Simulation summary

LDA run on CdS (space group P63/mmc) finished: average volume per atom = 19.8 Å³ per atom [observed: CdS (F-43m): volume = 24.81 Å³/atom (diffraction)]
MACE-MPA-0 (machine-learned potential) run on CO2 (space group #15) finished: average volume per atom = 8.1 Å³ per atom [observed: CO2 (Pa-3): volume = 14.82 Å³/atom (150 K, diffraction)]
GFN1-xTB (tight binding) run on SiGe (space group #187), -2% strain applied along the [11-20] axis finished: average volume per atom = 22.9 Å³ per atom
PBEsol run on NbMo2 (space group Fmmm) finished: average volume per atom = 16.0 Å³ per atom